Computed values

MS-B86bl predicts that GaZnCuTi in No. 47 has an average volume per atom of 14.3 Å³/atom. optB88-vdW gives Pd₃PtMo₂ in No. 25 an average volume per atom of 15.2 Å³/atom. vdW-DF-cx gives NbNi in No. 11 an average volume per atom of 13.9 Å³/atom. PET-OMAD-S (machine-learned potential) gives Zn₂La₂PSbO₂ in No. 99 (uniaxial strain ∥ [100]: +1.5%) an average volume per atom of 19.1 Å³/atom. DFT (PBEsol) predicts that MgCuAgSiSe₄ in No. 82 has an average volume per atom of 23.0 Å³/atom. DFT (PBEsol) gives Ca2Nb2O7 in C2/m an average volume per atom of 15.8 Å³/atom. Experiment gives Ca2Nb2O7 (Pna21) a volume of 12.73 Å³/atom (293 K, diffraction). PET-MAD-S 1.6 (machine-learned potential) predicts that Sr₂SeF₂ in No. 139 has an average volume per atom of 20.8 Å³/atom. MS-PBEl gives Cu₂Nb in No. 191 an average volume per atom of 13.5 Å³/atom. DFT (PBEsol) predicts that SrZrNi2 in P4/mmm has an average volume per atom of 19.1 Å³/atom. r²SCAN+rVV10 predicts that CrAu5 in P2/m (remark: not the ground state) has an average volume per atom of 16.9 Å³/atom. r2SCAN meta-GGA gives MgO (magnesium oxide) in No. 136 an average volume per atom of 12.3 Å³/atom. Experimentally, MgO (Fm-3m) has a volume of 9.33 Å³/atom (diffraction). r²SCAN+D3(BJ) gives ordered GaTe₀.₂₅Se₀.₂₅S₀.₅ in No. 8 an average volume per atom of 24.9 Å³/atom. PET-OMat-S+D3(BJ) (machine-learned potential) gives Se (selenium) in No. 12 (at a pressure of 3 GPa) an average volume per atom of 23.5 Å³/atom. Measurements on Se (P21/c) at ambient pressure find a volume of 29.25 Å³/atom (150 K, diffraction). WC gives chalcopyrite zinc silicon phosphide an average volume per atom of 18.7 Å³/atom. DFT-LDA predicts that AlPtNiMn in No. 216 has an average volume per atom of 12.7 Å³/atom. r²SCAN+D3(BJ)-ATM predicts that Al₄CO₄ (aluminum tetraoxycarbide) in No. 36 (-0.5% equibiaxial strain in (001)) has an average volume per atom of 12.2 Å³/atom. In experiments on unstrained Al4CO4 (Cmc21), the volume is 12.46 Å³/atom (diffraction). DFT (PBEsol) gives Ca3Sn2Cu2As4 in P-3m1 an average volume per atom of 22.8 Å³/atom. HSE06 hybrid DFT gives TaZrSi in No. 139 an average volume per atom of 18.1 Å³/atom. PET-MAD-S 1.6 (machine-learned potential) gives ordered Sn₀.₅Ge₁.₅C in No. 156 (at a pressure of 5 GPa) an average volume per atom of 16.1 Å³/atom. DFT-LDA predicts that Al₂GaAs₂Sb in No. 44 has an average volume per atom of 24.1 Å³/atom. GFN1-xTB (tight binding) gives cubic gallium nitride (at a pressure of 3 GPa) an average volume per atom of 12.5 Å³/atom. In experiments on GaN (P63mc) at ambient pressure, the volume is 11.52 Å³/atom (diffraction). DFT-LDA predicts that BiSeCl (bismuth selenochloride) in No. 156 has an average volume per atom of 27.8 Å³/atom. HSE06 hybrid DFT gives BaPt2Cd in R-3m an average volume per atom of 26.1 Å³/atom. rVV10 predicts that PF₃ (phosphorus trifluoride) in No. 40 (at a pressure of 2 GPa) has an average volume per atom of 14.5 Å³/atom. r2SCAN meta-GGA gives K₃TeF in No. 221 an average volume per atom of 29.0 Å³/atom. optB88-vdW gives Sb2Te3 in P-3m1 an average volume per atom of 35.0 Å³/atom. As measured, Sb2Te3 (R-3m) has a volume of 31.97 Å³/atom (302 K, diffraction). r²SCAN+rVV10 predicts that AgPdZn₃ in No. 15 has an average volume per atom of 14.5 Å³/atom. DFT (PBEsol) predicts that ordered Ga₀.₇₅Al₀.₂₅P₀.₅Sb₀.₅ in No. 35 (uniaxial strain ∥ [001]: +4.5%) has an average volume per atom of 24.6 Å³/atom. B3LYP predicts that Ga₃BN₄ in No. 215 has an average volume per atom of 10.0 Å³/atom. vdW-DF3-opt1 gives AgPt in No. 187 an average volume per atom of 15.9 Å³/atom. HSE06 hybrid DFT predicts that Zn₄Sr₃ in No. 71 has an average volume per atom of 30.1 Å³/atom. MACE-MPA-0 (machine-learned potential) predicts that GeS2 in I-42d (-1.2% uniaxial strain along [110]) has an average volume per atom of 25.2 Å³/atom. As measured, unstrained GeS2 (I-42d) has a volume of 22.88 Å³/atom (diffraction).